First-principles data

[r2SCAN meta-GGA] ilmenite-type MgGeO3 [R-3]: average volume per atom = 9.7 Å3/atom [experiment: volume 9.67 Å³/atom (diffraction)]
[r2SCAN meta-GGA] Zn3MnTe4 [P-42m]: average volume per atom = 29.3 Å3/atom
[HSE06 hybrid DFT] Ba2Sb2O5 [P21/c]: lowest zone-center optical phonon frequency (negative if imaginary) = 39.53 cm-1
[rev-vdW-DF2] V2Al [I4/mmm] (remark: without LO-TO splitting): ω_max(Γ) = 345 cm-1
[HSE06 hybrid DFT] Cu4Al2Ca [I4/mmm]: density of electronic states g(E) within roughly 0.2 eV on either side of the Fermi level = 0.249 states/eV per atom
[mBEEF] bcc Ba: average volume per atom = 66.8 Å3/atom [experiment: volume 63.44 Å³/atom (300 K, diffraction)]
[OFR2] CuNiTi4 [P4/mmm]: density of electronic states g(E) within roughly 0.2 eV on either side of the Fermi level = 0.666 states/eV per atom
[r²SCAN+rVV10] CdPb2I6 [C2/m], on the lattice of MgPb2I6 (remark: without LO-TO splitting): ω_max(Γ) = 123 cm-1
[AM05] MoRb2Cl4Br2 [I4/mmm]: ΔEf = -1.29 eV per atom
[r²SCAN+SOC] fcc Au: density of electronic states g(E) within roughly 0.4 eV on either side of the Fermi level = 0.282 states/eV per atom
[r2SCAN meta-GGA] Rh2CaMgGe2 [P4mm]: ΔEf = -0.69 eV per atom
[r2SCAN meta-GGA] MoWCd2N4 [P-6m2]: ρ_calc = 10.21 g/cm³, average nearest-neighbor distance ⟨dNN⟩ = 2.200 angstrom, cell length a = 2.973 angstrom, c = 11.91 angstrom, average nearest-neighbor distance at the 6-coordinate Cd site = 2.434 angstrom
[r²SCAN+SOC] MoNiSi2 [P4/nmm]: density of electronic states g(E) within roughly 0.2 eV on either side of the Fermi level = 0.223 states/eV per atom
[HSE06 hybrid DFT] LuAl2Si2 [P-3m1], +0.8% biaxial strain in the (0001) plane: average volume per atom = 19.6 Å3/atom
[GFN1-xTB (tight binding)] 4H-Ge [P63/mmc]: lowest zone-center optical phonon frequency (negative if imaginary) = 41.63 cm-1
[DFT-LDA] K2Se [Pnma]: average volume per atom = 31.2 Å3/atom [experiment: K2Se (Fm-3m): volume 37.69 Å³/atom (diffraction)]
[HSE06 hybrid DFT] Ag2RbH2F [I4/mmm]: ΔEf = -0.46 eV per atom
[HSE06 hybrid DFT] Ti3Ge [I4/mmm]: average volume per atom = 16.0 Å3/atom
[HISS] AlIn2GaTe2SeS [Cm]: computed band gap = 1.79 eV
[DFT (PBEsol)] Al3PtLa2 [R-3m], under 0.5 GPa (remark: without LO-TO splitting): ω_max(Γ) = 323 cm-1
[Stillinger-Weber (force field)] ZnHg3Se2STe [Cm]: transverse wave speed cT in a polycrystalline solid = 1.682 km s⁻¹, Debye temperature derived from elastic moduli = 186.7 K
[PBE0-1/3] CaGe4O9 [C2], (010)-plane biaxial strain: +0.5%: computed smallest valence-to-conduction band gap at the same k-point = 6.743 eV
[HSE06 hybrid DFT] KNbO3 [P4mm], +1% uniaxial strain along [001]: lowest zone-center optical phonon frequency (negative if imaginary) = -95.00 cm-1
[r²SCAN+D3(BJ)-ATM] CaLi2Na2P2 [R-3m], at the lattice parameters of Na2Li2SrP2 (remark: without LO-TO splitting): ω_max(Γ) = 394 cm-1